DFT results

With PET-OMat-S+D3(BJ) (machine-learned potential), we obtain for Mg4ZnO5 (space group I4/mmm) (-1.2% biaxial strain in the (001) plane) an average lattice thermal conductivity at room temperature of 22.32 W/(m·K), a lattice contribution to the thermal conductivity normal to the c axis at room temperature of 25.98 W/(m·K) and an isotropic average of the lattice thermal conductivity tensor at room temperature in the absence of isotopic disorder of 23.53 W/(m·K). With PET-OMat-S (machine-learned potential), we obtain for magnesite (MgCO3) (space group R-3c) (-0.75% biaxial strain in the (0001) plane) an average lattice thermal conductivity at room temperature of 15.64 W/(m·K), a lattice contribution to the thermal conductivity normal to the c axis at room temperature of 15.71 W/(m·K), a c-axis component of the lattice thermal conductivity tensor at room temperature of 15.52 W/(m·K) and an isotropic average of the lattice thermal conductivity tensor at room temperature in the absence of isotopic disorder of 15.98 W/(m·K). Experiment gives MgCO3 (R-3c) a thermal conductivity of 7.95 W/(m K) (polycrystal, 99% dense, 308 K, measured on a machined disk). Experiment gives unstrained MgCO3 (magnesite, R-3c) a thermal conductivity of 5.83 W/(m K) (polycrystal, 298 K, average over crystal orientations) and a thermal conductivity of 5.83 W/(m K) (polycrystal, 298 K). With r2SCAN, we obtain for Mg2ZnO3 (space group P3m1) (at 6 GPa) an average lattice thermal conductivity at room temperature of 33.00 W/(m·K), a lattice contribution to the thermal conductivity normal to the c axis at room temperature of 41.01 W/(m·K), a c-axis component of the lattice thermal conductivity tensor at room temperature of 16.99 W/(m·K) and an isotropic average of the lattice thermal conductivity tensor at room temperature in the absence of isotopic disorder of 35.66 W/(m·K). With PET-OMAD-S+D3(BJ) (machine-learned potential), we obtain for ordered Al0.5Ga0.5N (space group P4/mmm, No. 123) (periodic 1/1 multilayer) an average lattice thermal conductivity at room temperature of 30.28 W/(m·K), a lattice contribution to the thermal conductivity normal to the c axis at room temperature of 33.29 W/(m·K), a c-axis component of the lattice thermal conductivity tensor at room temperature of 24.27 W/(m·K) and an isotropic average of the lattice thermal conductivity tensor at room temperature in the absence of isotopic disorder of 30.52 W/(m·K). Calculations on ordered GaP0.875As0.125 (space group R3m, No. 160) with PET-OMAD-S (machine-learned potential) yield an average lattice thermal conductivity at room temperature of 37.74 W/(m·K), a lattice contribution to the thermal conductivity normal to the c axis at room temperature of 42.75 W/(m·K), a c-axis component of the lattice thermal conductivity tensor at room temperature of 27.71 W/(m·K) and an isotropic average of the lattice thermal conductivity tensor at room temperature in the absence of isotopic disorder of 39.59 W/(m·K). Calculations on Cd4SO3 (space group P-43m, No. 215) with PBEsol yield an average lattice thermal conductivity at room temperature of 6.170 W/(m·K) and an isotropic average of the lattice thermal conductivity tensor at room temperature in the absence of isotopic disorder of 6.306 W/(m·K). With PET-OMAD-S (machine-learned potential), we obtain for CaMgSe2 (space group P-4m2, No. 115) an average lattice thermal conductivity at room temperature of 3.161 W/(m·K), a lattice contribution to the thermal conductivity normal to the c axis at room temperature of 3.782 W/(m·K), a c-axis component of the lattice thermal conductivity tensor at room temperature of 1.919 W/(m·K) and an isotropic average of the lattice thermal conductivity tensor at room temperature in the absence of isotopic disorder of 3.216 W/(m·K). With PET-MAD-S 1.6 (machine-learned potential), we obtain for GeSi5 (space group P3m1, No. 156) (under 1.5 GPa pressure) an average lattice thermal conductivity at room temperature of 72.16 W/(m·K), a lattice contribution to the thermal conductivity normal to the c axis at room temperature of 82.49 W/(m·K), a c-axis component of the lattice thermal conductivity tensor at room temperature of 51.51 W/(m·K) and an isotropic average of the lattice thermal conductivity tensor at room temperature in the absence of isotopic disorder of 81.46 W/(m·K). Calculations on Mg4SiGeO8 (space group F-43m) with PET-MAD-S 1.6 (machine-learned potential) yield an average lattice thermal conductivity at room temperature of 21.49 W/(m·K) and an isotropic average of the lattice thermal conductivity tensor at room temperature in the absence of isotopic disorder of 22.18 W/(m·K). With PBEsol, we obtain for SnGeSi4 (space group I-4m2, No. 119) (shear strain of +2.4% between the [110] and [001] directions) (remark: doubtful: the differences between the cells may be largely numerical noise or rounding) an average lattice thermal conductivity at room temperature of 31.91 W/(m·K), a lattice contribution to the thermal conductivity normal to the c axis at room temperature of 36.64 W/(m·K), a c-axis component of the lattice thermal conductivity tensor at room temperature of 22.45 W/(m·K) and an isotropic average of the lattice thermal conductivity tensor at room temperature in the absence of isotopic disorder of 35.64 W/(m·K). Calculations on Ga8Sb3As5 (space group I-4m2) with PBEsol yield an average lattice thermal conductivity at room temperature of 18.78 W/(m·K), a lattice contribution to the thermal conductivity normal to the c axis at room temperature of 18.62 W/(m·K), a c-axis component of the lattice thermal conductivity tensor at room temperature of 19.10 W/(m·K) and an isotropic average of the lattice thermal conductivity tensor at room temperature in the absence of isotopic disorder of 19.06 W/(m·K). Calculations on Sc2InN3 (space group Immm, No. 71) (-1.6% biaxial strain parallel to (010)) with PET-MAD-S 1.6 (machine-learned potential) yield an average lattice thermal conductivity at room temperature of 18.44 W/(m·K) and an isotropic average of the lattice thermal conductivity tensor at room temperature in the absence of isotopic disorder of 18.46 W/(m·K). Calculations on AlBN2 (space group P-4m2) with PET-OMat-S (machine-learned potential) yield an average lattice thermal conductivity at room temperature of 82.75 W/(m·K), a lattice contribution to the thermal conductivity normal to the c axis at room temperature of 90.32 W/(m·K), a c-axis component of the lattice thermal conductivity tensor at room temperature of 67.60 W/(m·K) and an isotropic average of the lattice thermal conductivity tensor at room temperature in the absence of isotopic disorder of 84.60 W/(m·K). Calculations on θ-alumina (space group C2/m, No. 12) ([100] axis strained uniaxially by +2.4%) with PET-OMAD-S (machine-learned potential) yield an average lattice thermal conductivity at room temperature of 34.06 W/(m·K) and an isotropic average of the lattice thermal conductivity tensor at room temperature in the absence of isotopic disorder of 34.13 W/(m·K). In the lab, unstrained Al2O3 (phase not stated) shows a thermal conductivity of 29 W/(m K). With PBEsol, we obtain for ordered Zr0.5Ti0.5O2 (space group C2, No. 5) (+1.5% biaxial strain parallel to (001)) (remark: doubtful: two programs disagree under PBEsol) an average lattice thermal conductivity at room temperature of 5.055 W/(m·K) and an isotropic average of the lattice thermal conductivity tensor at room temperature in the absence of isotopic disorder of 5.074 W/(m·K). With rev-vdW-DF2, we obtain for r-BN (space group R3m) (at 3 GPa) (remark: doubtful: two programs disagree under rev-vdW-DF2) an average lattice thermal conductivity at room temperature of 321.9 W/(m·K) and a lattice contribution to the thermal conductivity normal to the c axis at room temperature of 472.5 W/(m·K). Experimentally, BN (h-BN, P63/mmc) at ambient pressure has a thermal conductivity of 390 W/(m K) (in the basal plane, 298 K). Experimentally, BN (phase not stated) at ambient pressure has a thermal conductivity of 60 W/(m K) (ceramic, 298 to 373 K). With r2SCAN, we obtain for HgTe (space group F-43m) (+3% uniaxial strain along [111]) (remark: doubtful: two programs disagree under PBEsol) an average lattice thermal conductivity at room temperature of 1.159 W/(m·K) and an isotropic average of the lattice thermal conductivity tensor at room temperature in the absence of isotopic disorder of 1.161 W/(m·K). Measurements on unstrained HgTe (F-43m) find a thermal conductivity of 0.02 W/(cm K). Calculations on RhSbS (space group P2_13, No. 198) with PET-MAD-S 1.6 (machine-learned potential) yield an average lattice thermal conductivity at room temperature of 16.33 W/(m·K) and an isotropic average of the lattice thermal conductivity tensor at room temperature in the absence of isotopic disorder of 16.46 W/(m·K). With r2SCAN, we obtain for B1 strontium sulfide an average lattice thermal conductivity at room temperature of 13.31 W/(m·K) and an isotropic average of the lattice thermal conductivity tensor at room temperature in the absence of isotopic disorder of 13.42 W/(m·K). Calculations on KYS2 (space group P6_3/mmc, No. 194) with PET-OMat-S (machine-learned potential) yield an average lattice thermal conductivity at room temperature of 4.240 W/(m·K), a lattice contribution to the thermal conductivity normal to the c axis at room temperature of 5.369 W/(m·K), a c-axis component of the lattice thermal conductivity tensor at room temperature of 1.982 W/(m·K) and an isotropic average of the lattice thermal conductivity tensor at room temperature in the absence of isotopic disorder of 4.264 W/(m·K). With r2SCAN, we obtain for ordered ZnS0.5Se0.5 (space group R3m, No. 160) an average lattice thermal conductivity at room temperature of 16.45 W/(m·K), a lattice contribution to the thermal conductivity normal to the c axis at room temperature of 16.73 W/(m·K), a c-axis component of the lattice thermal conductivity tensor at room temperature of 15.89 W/(m·K) and an isotropic average of the lattice thermal conductivity tensor at room temperature in the absence of isotopic disorder of 17.30 W/(m·K). With PBEsol, we obtain for AlSb (space group F-43m) (at 2 GPa) an average lattice thermal conductivity at room temperature of 40.50 W/(m·K) and an isotropic average of the lattice thermal conductivity tensor at room temperature in the absence of isotopic disorder of 41.41 W/(m·K). In the lab, AlSb (F-43m) at ambient pressure shows a thermal conductivity of 0.6 W/(cm K) (298 K, lattice part). With r2SCAN, we obtain for NaLi2LaBi2 (space group P-3m1, No. 164) an average lattice thermal conductivity at room temperature of 3.413 W/(m·K), a lattice contribution to the thermal conductivity normal to the c axis at room temperature of 3.895 W/(m·K), a c-axis component of the lattice thermal conductivity tensor at room temperature of 2.450 W/(m·K) and an isotropic average of the lattice thermal conductivity tensor at room temperature in the absence of isotopic disorder of 3.438 W/(m·K). Calculations on CaMg3C4N8 (space group R-3m, No. 166) with PET-OMAD-S (machine-learned potential) yield an average lattice thermal conductivity at room temperature of 7.906 W/(m·K), a lattice contribution to the thermal conductivity normal to the c axis at room temperature of 8.061 W/(m·K), a c-axis component of the lattice thermal conductivity tensor at room temperature of 7.594 W/(m·K) and an isotropic average of the lattice thermal conductivity tensor at room temperature in the absence of isotopic disorder of 7.987 W/(m·K).